DFT results

crystal  symmetry  expt.  method  atomic volume [Å³/atom]
GeBi2Te4  R-3m  volume 29.61 Å³/atom (diffraction)  GGA-PBEsol  31.0
CuCNTe  R3m  -  GGA-PBEsol  22.8